MgCdO2 [R-3m], +0.8% biaxial strain in the (0001) plane by PBEsol+D3(BJ) => E_strained − E_unstrained 1.104 meV/atom, mean biaxial stress (tension positive) 2.201 GPa
CaIn2Se4 [I422] by evGW0@r2SCAN => theoretical direct gap Eg,dir 2.952 eV
trigonal Hf3SSe4Te [P3m1], uniaxially strained by -0.5% along [11-20] by rVV10 => lowest optical phonon frequency at Γ (imaginary shown as negative) 17.84 cm-1
L12 Pt3Pb [Pm-3m] by GGA-PBEsol => density of states N(E) averaged over approximately EF ± 0.2 eV 0.302 states/eV per atom, mean Fermi speed 2.967 10⁵ m/s
orthorhombic Hf-Cu-Ag compound Hf6CuAg5 [Cmm2] by r²SCAN => density of states N(E) averaged over approximately EF ± 0.4 eV 0.486 states/eV per atom, Γ-point frequency of the computational cell's topmost phonon branch 169.2 cm-1, E_mix (ref. HfCu and HfAg, both P4/nmm) 13.15 meV/atom
half-Heusler TiCoAs by PET-OMAD-S (machine-learned potential) => aggregate compressional wave velocity VP 6.003 km s⁻¹, speed of sound (shear waves, polycrystal) 3.403 km s⁻¹, Debye temperature ΘD from the average sound velocity 465.3 K
stannite Cu2CdGeS4 by PET-OMAD-S (machine-learned potential) => GH 26.83 GPa, VRH-averaged elastic modulus E 72.12 GPa, elastic stiffness coefficient c11 101.9 GPa, elastic stiffness coefficient c12 69.94 GPa, elastic stiffness coefficient c13 65.31 GPa, elastic stiffness coefficient c33 90.50 GPa
tetragonal BaSrCa2P2O [I4mm], uniaxially strained by +1% along [001] by HSE06 => cell volume per atom 24.8 Å³/atom
tetragonal Nb-Tl compound Nb2Tl [I4/mmm] by r2SCAN-L => cell volume per atom 19.9 Å³/atom
rhombohedral Pb3Sn2Se2Te3 [R3m] by WC => cell volume per atom 31.0 Å³/atom
2H-WSe2, [11-20]–[0001] shear strain: +3% by HSE06+D3 (remark: without LO-TO splitting) => ω_max(Γ) 323 cm-1 [measured: unstrained WSe2 (P63/mmc): highest zone-centre phonon 310 cm⁻¹ (resonant Raman scattering)]
SrSiAs2 [I-42d] by GGA-PBEsol => Debye temperature ΘD from the average sound velocity 243.5 K
cubic beryllium zinc telluride (BeZn3Te4) [P-43m], biaxial ε∥ = +3%, (001) plane by r²SCAN => E_strained − E_unstrained 10.88 meV/atom, mean biaxial stress (tension positive) 2.075 GPa
zinc-blende MgSe [F-43m], biaxial ε∥ = +1%, (110) plane by r²SCAN => E_strained − E_unstrained 1.361 meV/atom, mean biaxial stress (tension positive) 0.853 GPa
cubic Yb-Ni-Cd compound YbNi4Cd [F-43m], biaxial ε∥ = -2%, (111) plane by HISS => theoretical VBM–CBM gap 0.00 eV
rhombohedral HgInPS [R3m] by GW (G₀W₀@r2SCAN) => theoretical VBM–CBM gap 0.83 eV
orthorhombic YTaN2O [Pmc21], with the lattice vectors of LaTaN2O by HISS+SOC => theoretical VBM–CBM gap 2.88 eV [measured: unstrained YTaN2O (alloy, Pnma): band gap 2.1 eV (diffuse reflectance)]
orthorhombic SnGe3O8 [Immm] by revTPSS (remark: doubtful: it includes the strain energy of another functional's geometry) => heat of formation -1.68 eV/atom
trigonal AlGa3P3Sb [P3m1] by LAK => theoretical direct gap Eg,dir 0.392 eV
PtAl7 [P2/m] by EAM (force field) => compression modulus 87 GPa
InAl3P3Sb [Pmm2], +1.5% biaxial strain in the (001) plane by HSE06 => theoretical VBM–CBM gap 1.59 eV
tetragonal Ta-Rh-Ni compound TaRhNi2 [I4/mmm] by HSE06 => lowest optical phonon frequency at Γ (imaginary shown as negative) 137.0 cm-1
orthorhombic Ni-Ag compound Ni5Ag3 [Cmmm] by GGA-PBEsol => lowest optical phonon frequency at Γ (imaginary shown as negative) 79.88 cm-1
monoclinic CaGe3S4 [Pm], biaxial ε∥ = -2.4%, (010) plane by HSE06 => theoretical direct gap Eg,dir 0.937 eV
orthorhombic Ga4AlAs2Bi3 [Imm2], with the lattice vectors of Ga4AlAs2Sb3 by HISS (remark: doubtful) => theoretical VBM–CBM gap 0.28 eV
tetragonal scandium zirconium vanadium antimonide (ScZrV2Sb2) [I4mm] by GGA-PBEsol => lowest optical phonon frequency at Γ (imaginary shown as negative) 100.0 cm-1
hexagonal Ag-Hf-Zn compound AgHfZn4 [P6/mmm], with the lattice vectors of MgHfZn4 by r²SCAN => resistivity ρ at 300 K 21.2 μΩ cm
orthorhombic Cu2GeS3 [Imm2] by MACE-MPA-0 (machine-learned potential) => lowest optical phonon frequency at Γ (imaginary shown as negative) 71.67 cm-1
tetragonal La-Y-In compound LaY2In [P4/mmm] by rev-vdW-DF2 => cell volume per atom 30.5 Å³/atom
monoclinic AgSeO3 [P21/m], with the lattice vectors of AgTeO3 by LDA => theoretical VBM–CBM gap 0.61 eV
orthorhombic zirconium hafnium nickel silicide (ZrHfNiSi3) [Amm2] by r²SCAN => theoretical VBM–CBM gap 0.00 eV
Ga4N2PAs [I-42m] by LDA (remark: doubtful: it includes the strain energy of another functional's geometry) => heat of formation -0.29 eV/atom